Simulation summary

PET-MAD-S 1.6 (machine-learned potential) run on HgZnSeTe (No. 160) finished: isotropic shear modulus μ (Hill approximation) = 17.27 GPa, Young's modulus (Voigt–Reuss–Hill average) = 46.00 GPa, elastic stiffness constant C11 = 66.89 GPa, elastic stiffness constant C12 = 30.07 GPa, elastic stiffness constant C13 = 32.86 GPa, elastic stiffness constant C33 = 88.70 GPa
EAM (force field) run on Co5Ag6Au (No. 156) finished: isotropic shear modulus μ (Hill approximation) = 45.39 GPa, Young's modulus (Voigt–Reuss–Hill average) = 123.1 GPa, elastic stiffness constant C11 = 214.7 GPa, elastic stiffness constant C12 = 125.1 GPa, elastic stiffness constant C13 = 96.40 GPa, elastic stiffness constant C33 = 217.3 GPa
PET-OMat-S (machine-learned potential) run on NbW2CN2 (No. 156) finished: isotropic shear modulus μ (Hill approximation) = 196.7 GPa, Young's modulus (Voigt–Reuss–Hill average) = 494.6 GPa, elastic stiffness constant C11 = 616.3 GPa, elastic stiffness constant C12 = 198.9 GPa, elastic stiffness constant C13 = 180.7 GPa, elastic stiffness constant C33 = 710.1 GPa
DFT (PBE) run on Ba2ZnSeO6 (No. 225) (remark: doubtful) finished: isotropic shear modulus μ (Hill approximation) = 37.39 GPa, Young's modulus (Voigt–Reuss–Hill average) = 101.2 GPa, elastic stiffness constant C11 = 126.8 GPa, elastic stiffness constant C12 = 109.4 GPa, elastic stiffness constant C44 = 87.15 GPa, Poisson's ratio from the Hill-averaged bulk and shear moduli = 0.353
EAM (force field) run on MoAg (P21/m) (remark: doubtful) finished: isotropic shear modulus μ (Hill approximation) = 37.06 GPa, Young's modulus (Voigt–Reuss–Hill average) = 101.2 GPa, Poisson's ratio from the Hill-averaged bulk and shear moduli = 0.365, longitudinal wave speed cL in a polycrystal = 4.240 km s⁻¹, speed of sound (shear waves, polycrystal) = 1.956 km s⁻¹, Debye temperature ΘD from the average sound velocity = 252.8 K
SevenNet-l3i5 (machine-learned potential) run on Ag2YInS4 (I-4) finished: isotropic shear modulus μ (Hill approximation) = 10.54 GPa, Young's modulus (Voigt–Reuss–Hill average) = 29.48 GPa, elastic stiffness constant C11 = 54.91 GPa, elastic stiffness constant C12 = 43.10 GPa, elastic stiffness constant C13 = 44.94 GPa, elastic stiffness constant C33 = 60.25 GPa
DFT (PBE) run on NiAs-type MgTe (No. 194) finished: isotropic shear modulus μ (Hill approximation) = 20.82 GPa, Young's modulus (Voigt–Reuss–Hill average) = 54.35 GPa, energy difference ΔE with respect to the wurtzite phase = 46.12 meV atom⁻¹
SevenNet-l3i5 (machine-learned potential) run on LaCr2B6 (No. 71) finished: isotropic shear modulus μ (Hill approximation) = 134.1 GPa, Young's modulus (Voigt–Reuss–Hill average) = 334.9 GPa, Poisson's ratio from the Hill-averaged bulk and shear moduli = 0.249, longitudinal wave speed cL in a polycrystal = 8.224 km s⁻¹, speed of sound (shear waves, polycrystal) = 4.755 km s⁻¹, Debye temperature ΘD from the average sound velocity = 740.0 K
SevenNet-0 (machine-learned potential) run on Co2PtNiSi4 (Pm) finished: isotropic shear modulus μ (Hill approximation) = 54.63 GPa, Young's modulus (Voigt–Reuss–Hill average) = 148.4 GPa, Poisson's ratio from the Hill-averaged bulk and shear moduli = 0.359, longitudinal wave speed cL in a polycrystal = 5.603 km s⁻¹, speed of sound (shear waves, polycrystal) = 2.630 km s⁻¹, Debye temperature ΘD from the average sound velocity = 377.6 K
PET-OMat-S (machine-learned potential) run on Pt2GeNi (No. 31) finished: isotropic shear modulus μ (Hill approximation) = 32.61 GPa, Young's modulus (Voigt–Reuss–Hill average) = 92.03 GPa
DFT (PBE) run on diamond-cubic Ge (Fd-3m) finished: isotropic shear modulus μ (Hill approximation) = 44.07 GPa, Young's modulus (Voigt–Reuss–Hill average) = 106.0 GPa, elastic stiffness constant C11 = 104.0 GPa, elastic stiffness constant C12 = 37.33 GPa, elastic stiffness constant C44 = 53.13 GPa, Poisson's ratio from the Hill-averaged bulk and shear moduli = 0.203; vs observed: shear modulus = 54.8 GPa, Young's modulus = 133 GPa (polycrystal, 298 K), C11 = 129.8 GPa (diamond structure, elastic wave velocity), C12 = 48.3 GPa (diamond, 300 K), C44 = 67.1 GPa (at room temperature, by ultrasonic waves, on a single crystal), Poisson's ratio = 0.27 (diamond, 300 K)
DFT (PBE) run on InScN2 (P3m1) finished: isotropic shear modulus μ (Hill approximation) = 48.10 GPa, Young's modulus (Voigt–Reuss–Hill average) = 128.4 GPa, elastic stiffness constant C11 = 211.9 GPa, elastic stiffness constant C12 = 109.7 GPa, elastic stiffness constant C13 = 93.97 GPa